Computed values

Formula, Symmetry, Case, Method, Remark, Result, measured
Gd2NBi, P4/nmm, -, PBEsol, -, volumetric mass density 9.580 g/cm3; average nearest-neighbor distance 2.495 Å; lattice constant a 4.556 Å; lattice parameter c 8.977 Å; average distance from the Gd site to its first coordination shell 2.348 Å, -
MnFe2PtNi2, #10, -, AM05, doubtful: it includes the strain energy of another functional's geometry, enthalpy of formation 0.0 eV/atom, -
NbRuFeIn, #216, -, PET-OMat-S (machine-learned potential), without LO-TO splitting, highest optical phonon frequency at Γ 213 1/cm, -
BeCd5Te6, #156, +1.2% equibiaxial strain in (11-20), PET-MAD-S 1.6 (machine-learned potential), -, E(ε) − E(0) 2.014 meV/atom; ⟨σ∥⟩ (tension positive) 0.783 GPa, -
Sn4C2TeSe, P-6m2, at 6 GPa, LDA, -, average volume per atom 18 Å³ per atom, -
CFN, #107, -, r2SCAN+D3(BJ), -, enthalpy of formation -0.1 eV/atom, -
Ni2AgCu5, C2/m, +1% uniaxial strain along [001], r2SCAN, -, density of states within about 0.2 eV of the Fermi energy 0.469 states/eV per atom; spin polarization ratio near the Fermi energy -25.37 %; maximum local spin moment 0.438 μB; E(ε) − E(0) 0.633 meV/atom; tension-positive uniaxial stress 1.643 GPa, -
Tl2PbSe3, #2, lattice parameters set to Tl2GeSe3 values, SOGGA, -, calculated band gap 0.0 eV, -
Mn4SnC2As, #187, -, PET-OMat-S (machine-learned potential), not the ground state, enthalpy of formation -0.1 eV/atom, -
ZrPo, #194, "under uniaxial strain of +1.5% in the [1-100] direction, other dimensions fixed", HSE06, -, density of states within about 0.2 eV of the Fermi energy 0.277 states/eV per atom; E(ε) − E(0) 1.899 meV/atom; tension-positive uniaxial stress 1.661 GPa, -
Na2Zn2AsP, #115, -, HSE06, -, calculated band gap 1.1 eV, -
Mo2RhCo, #123, -, r2SCAN, -, Debye temperature derived from elastic moduli 503.6 K, -
Hg3ZnS4, Amm2, -, PET-OMAD-S (machine-learned potential), -, K0 62 GPa, -
C18H4F4N4S4, P-1, -, HSE06+D3, -, average volume per atom 13 Å³ per atom, "volume 12.15 Å³/atom (93 K, diffraction)"
MgHf3N, #221, -, WC, -, average volume per atom 17 Å³ per atom, -
Rh2Pd3Pt3, #21, -, PBEsol, without LO-TO splitting, highest optical phonon frequency at Γ 235 1/cm, -
AgAsF4, #31, lattice parameters set to AgSbF4 values, PBEsol, -, effective mass of electrons 0.72 m0, -
CdIn4Se7, C2/c, on the lattice of CdGa4Se7, GW (G0W0@r2SCAN), -, calculated minimum direct energy gap 1.368 eV, -
Ta5Sn, #65, -, r2SCAN, -, lattice constant a 4.618 Å; lattice constant b 13.74 Å; lattice parameter c 3.499 Å; volumetric mass density 15.31 g/cm3; average nearest-neighbor distance 2.850 Å, -
SrLaLiSTe2, #63, -, PBEsol, -, calculated minimum direct energy gap 1.272 eV, -
BSe, #225, -, rev-vdW-DF2, -, K0 116 GPa, -
Ca2MgO3, #164, -, PBEsol, -, lattice constant a 3.251 Å; lattice parameter c 7.971 Å; volumetric mass density 3.470 g/cm3; average nearest-neighbor distance 2.279 Å, -
RbLaS2, R-3m, -, WC, -, effective mass of electrons 0.65 m0, -
TiMnFe2Ir2Al2, #42, -, r2SCAN, "doubtful: the cells may be in different spin or electronic states, so their differences needn't come from the stated change", total magnetic moment per atom 0.6 μB per atom, -
Hf8Ru3Au, #123, -, PBEsol, -, minimum optical phonon frequency ω_min at the Γ point (imaginary modes negative) 35.25 1/cm, -
T-phase BiFeO3, -, -, HSE06, -, energy at which optical absorption first reaches 10 per micrometre 3.889 eV; power reflection coefficient at 589 nm 18.19 %; optical constant n at 589 nm 2.487; k at 589 nm 0.000; optical constant n at 193 nm 2.600; k at 193 nm 1.415, "BiFeO3 (rhombohedral perovskite, R3c): refractive index 2.6 (at 445 nm, 298 K, approximate peak value, sol-gel film on Si, trace Bi2Fe4O9, spectroscopic ellipsometry)"
AuCu4In, Cmmm, -, PET-OMat-S (machine-learned potential), without LO-TO splitting, highest optical phonon frequency at Γ 209 1/cm, -
RhSn4, #152, -, LDA, -, density of states within about 0.4 eV of the Fermi energy 0.330 states/eV per atom, -
Ti3S4SeTe, P3m1, -, PET-MAD-S 1.6 (machine-learned potential), doubtful: it includes the strain energy of another functional's geometry, enthalpy of formation -1.4 eV/atom, -
Ba2UAg2S5, C2/m, -, PET-OMat-S+D3(BJ) (machine-learned potential), -, minimum optical phonon frequency ω_min at the Γ point (imaginary modes negative) 44.44 1/cm, -
Fe5CoGa2, Pbam, -, BEEF-vdW, -, power reflection coefficient at 589 nm 66.88 %; optical constant n at 589 nm 2.421; k at 589 nm 4.188; optical constant n at 193 nm 1.512; k at 193 nm 2.068, -
Li2HgSiSe3Te, Cc, -, PBEsol, -, average volume per atom 25 Å³ per atom, -